| Formula | Space group | Case | Theory | V/N [Å3/atom] | expt. |
|---|---|---|---|---|---|
| zinc-blende InN | - | - | r2SCAN | 15.6 | InN (P63mc): volume 15.39 Å³/atom (diffraction) |
| Ga3BN2P2 | P-4m2, #115 | - | PBEsol | 13.3 | - |
| Ca2AlNbO6 | Fm-3m | - | vdW-DF-cx | 11.4 | - |
| BeO | P63/m, #176 | - | GAM | 8.7 | BeO (P63mc): volume 6.90 Å³/atom (diffraction) |
| ZnNiCoZr | F-43m, #216 | - | LDA | 13.0 | - |
| delafossite CuYO2 | R-3m, #166 | - | AM05 | 15.2 | - |
| BiHgRbBr3Cl3 | P1, #1 | - | MACE-MPA-0 (machine-learned potential) | 39.2 | - |
| BiLuO4 | P2/c, #13 | - | PBEsol | 12.5 | - |
| AlScN2 | P4/mmm, #123 | at 4.5 gigapascals | LDA | 9.5 | - |
| BaN6 | P21/m, #11 | - | PBEsol | 15.8 | - |
| dolomite CaMgC2O6 | R-3 | +1.5% uniaxial strain along [0001] | r2SCAN | 10.7 | unstrained CaMgC2O6 (R-3): volume 10.71 Å³/atom (diffraction) |
| PbSnNb10 | C2/m, #12 | - | r2SCAN | 18.7 | - |